| compound | space group | case | functional | result | measured |
|---|---|---|---|---|---|
| InSbSe2Te | No. 160 | (0001) in-plane biaxial strain of +1% | PBE+D3(BJ) | strain-induced change in total energy 1.356 meV/atom; mean in-plane stress σ∥ (positive = tensile) 0.782 GPa | - |
| InGaO3 | No. 12 | under 2 GPa pressure | PBEsol | maximum first-shell bond length around indium 2.366 Å; relative volume variation -1.310 % | - |
| YSc4GaN6 | Cmmm | - | r2SCAN+rVV10 | electron band mass 0.29 m0 | - |
| SnTiSrBaO6 | No. 47 | under 7.5 GPa pressure | PBE | volume 13 A^3/atom | - |
| Bi2ScFeO6 | Cm | - | revTPSS | max. atomic spin moment ms 3.962 Bohr magnetons | - |
| orthorhombic tridymite (silicon(IV) oxide) | No. 20 | uniaxial strain ∥ [010]: +1% | PBE | a 5.047 Å; unit-cell parameter b 9.013 Å; lattice parameter c 8.362 Å; calculated density 2.098 g/cm^3; average nearest-neighbor distance 1.621 Å; d_min(Si–first shell) 1.616 Å | SiO2 (C2221): a = 5.034, b = 8.755, c = 8.212 Å (diffraction, on the paper's own axes); unstrained SiO2 (α-tridymite, C2221): density = 2.26 g/cm³ (natural mineral) |
| BN | P-6m2 | +1% uniaxial strain along [11-20], other dimensions held | LDA | strain-induced change in total energy 2.455 meV/atom; uniaxial stress (tension positive) 9.271 GPa | - |
| SbGaAs2 | R3m | - | PBEsol | formation energy per atom 0.1 eV/atom | - |